Computed values

Crystal	Symmetry	Case	Functional	Remark	Result	measured
Hf₃Nb₅N₈	Pmm2	-	LDA	-	density of states within about 0.4 eV of the Fermi level 0.306 states/eV per atom	-
rhombohedral Bi	R-3m	-1% biaxial strain in the (0001) plane	rSCAN	-	volume 37 Å³ per atom	unstrained Bi (R-3m): volume 34.99 Å³/atom (4 K, diffraction)
InBi	P4/nmm	-	PBE+D3(BJ)	-	formation energy 0.0 eV per atom	-
YGa2AlN4	Pm	-0.8% biaxial strain in the (001) plane	PBEsol	-	theoretical band gap 1.7 eV	-
ordered Sc₀.₅In₀.₅N	Pm	+1.5% uniaxial strain along [100]	AM05	-	theoretical band gap 1.4 eV	-
Y₂TaNbO₈	C2	+3% uniaxial strain along [010], other dimensions held	HSE06@PBE	-	theoretical smallest direct gap 5.963 eV	-
LiHP₂O₆	R32	-	PBEsol	-	volume 7 Å³ per atom	-
perovskite CsCdF₃	-	+1% biaxial strain in the (001) plane	r2SCAN	-	energy relative to the unstrained cell 1.087 meV/atom; mean in-plane stress, positive in tension 1.276 GPa	-
LiAg₂Pb	Fm-3m	on the lattice of LiAg2Sn	r2SCAN	-	theoretical band gap 0.0 eV	-
RhCuAl₄	I422	+3.6% uniaxial strain along [001]	PBEsol	-	volume 15 Å³ per atom	-
Zr₂SiGeO₈	Pmmm	-0.5% biaxial strain in the (010) plane	PBEsol	-	electron effective mass 0.42 electron masses	-
SnSi₅	I-4m2	-	LDA	-	formation energy 0.1 eV per atom	-
orthorhombic BaCl₂	-	-	HSE06@PBE	-	theoretical band gap 6.5 eV	-
In3Sn	C2/m	-	PBE	doubtful	density of states at the Fermi level 0.434 states/eV per atom	-
K2NiF4-type Ca₂GeO₄	-	at 5 GPa	PET-MAD-S 1.6 (machine-learned potential)	-	volume 11 Å³ per atom	Ca2GeO4 (Pnma) at ambient pressure: volume 14.46 Å³/atom (295 K, diffraction)
Li₃Fe₃NbO₈	R-3m	+0.75% uniaxial strain along [0001]	PBE	-	mean transverse strain -0.089 %	-
ZrMoN₂	P-3m1	+1% uniaxial strain along [0001]	PBEsol	-	lattice constant a 2.929 Å; lattice constant c 5.869 Å; density 8.193 g/cm³; mean distance to the nearest neighbour 2.211 Å; shortest distance from Zr to its first shell of neighbours 2.298 Å; longest distance from Zr to its first shell of neighbours 2.298 Å	-
TlGaSSe	-	two-dimensional structure	PBE	doubtful	ionization energy 5.3 eV	-
In₂Ga₂AlN₅	C222₁	-	PBE	-	hole mass (harmonic mean over directions) 0.268 m_e	-
MoTeSe	P3m1	-	WC	-	mean Fermi velocity 2.889 10⁵ m/s	-
TiCl₂	P-3m1	-	HSE06	doubtful	largest spin moment on one atom 0.153 μB	-
Ga₄Al₄N₅P₃	Pm	-2.25% uniaxial strain along [001], other dimensions held	PBE	-	energy relative to the unstrained cell 6.324 meV/atom; uniaxial stress, positive in tension -6.288 GPa	-
alpha-KHF2	I4/mcm	-1.5% uniaxial strain along [110]	PBEsol	-	lowest optical phonon at the zone centre (negative if imaginary) 100.3 cm⁻¹; mean electronic relative permittivity 1.945; long-wavelength refractive index (mean over directions) 1.395	unstrained KHF2 (I4/mcm): refractive index 1.327 (at 589 nm, least principal value)
Ca₅OTe₄	I4/mmm	-	PBE+D3	-	hole mass (harmonic mean over directions) 0.318 m_e	-